formula  symmetry  system  theory  remark  result  experimental value
CuPS3  P42/mnm, #136  +1.2% uniaxial strain along [001]  DD-r2SCANH  -  computed energy gap 2.4 eV  unstrained CuPS3 (P42/mnm): band gap 2.2 eV (298 K, UV-vis diffuse reflectance)
LiInO2  P3m1, #156  -  DFT-PBEsol  -  bulk elastic modulus 105 GPa  -
Y2S2Te  Immm  -  RS-DDH  -  computed energy gap 2.8 eV  -
InAlO3  R3m, #160  at 6 GPa  DFT-PBEsol  -  cell volume per atom 11 Å³ per atom  -
Hg5S2Se3  R3m, #160  on the lattice of Cd5S2Se3  DFT-HSE06  -  computed energy gap 0.0 eV  -
Sr2CAs2ClBr  Cm, #8  -0.5% uniaxial strain along [010]  DFT-HSE06  without LO-TO splitting  highest Γ-point phonon frequency 1117 cm-1  -
TaPt  Cmcm, #63  -  SCAN  -  average DOS within approximately ±0.2 eV of the Fermi level 0.766 states/eV per atom; average Fermi velocity 3.364 10⁵ m/s  -
CsRbTe  P4/nmm  +1.5% biaxial strain in the (001) plane  PBEsol+D3(BJ)-ATM  -  cell volume per atom 51 Å³ per atom  -